Simulation summary

Compound & Symmetry & System & Functional & Remark & Result & experimental value \\
\hline
Sn$_3$Si$_4$Ge$_7$ & Cm, no. 8 & As atom occupying a Ge lattice site (site 5 of 7), with 7.14% arsenic & GGA-PBEsol & doubtful: the k-mesh, or the interpolation on it, may be too coarse & a 17.67 Å; b 4.130 Å; c lattice constant 10.04 Å; mean dopant-site bond length (CN = 4) 2.533 Å; relative change in mean atomic volume 0.622 % & - \\
CdInGaSe$_4$ & I$\bar{4}$, no. 82 & Pb atom occupying a Ga lattice site, 1/5 substitution & GGA-PBE & - & a 5.907 Å; c lattice constant 11.71 Å; mean dopant-site bond length (CN = 4) 2.825 Å; relative change in mean atomic volume 2.856 % & - \\
AlBNP & Cm, no. 8 & - & GGA-PBEsol & - & a 12.33 Å; b 3.075 Å; c lattice constant 5.071 Å; mass per unit volume 2.905 g/cc; average nearest-neighbour interatomic distance 1.788 Å; β angle of the conventional unit cell 100.2 deg & - \\
K$_2$PbSiTe$_4$ & C2/m, no. 12 & - & GGA-PBE & - & a 16.83 Å; b 4.215 Å; c lattice constant 7.905 Å; β angle of the conventional unit cell 102.0 deg & - \\
Ti$_2$HfCN$_2$ & P$\bar{3}$m1, no. 164 & Zr atom occupying a Ti lattice site, 1/8 substitution & r²SCAN & - & a 3.136 Å; c lattice constant 7.586 Å; mean dopant-site bond length (CN = 6) 2.260 Å; relative change in mean atomic volume 2.332 % & - \\
NiPt & - & film, in (100) orientation,, film thickness ~9 Å, {111}-oriented with respect to the parent cubic axes & GGA-PBE & - & a 2.725 Å; b 4.530 Å; average nearest-neighbour interatomic distance 2.600 Å; vertical height h between the lowest and highest atoms 6.606 Å & - \\
In$_2$AlSb$_3$ & I$\bar{4}$m2, no. 119 & - & r²SCAN & - & a 4.541 Å; c lattice constant 19.32 Å & - \\
FeB-type TiSi & - & - & GGA-PBEsol & - & a 6.455 Å; b 3.622 Å; c lattice constant 4.963 Å & a = 6.55, b = 3.64, c = 4.99 Å (published cell of synthetic TiSi, on the paper's own axes) \\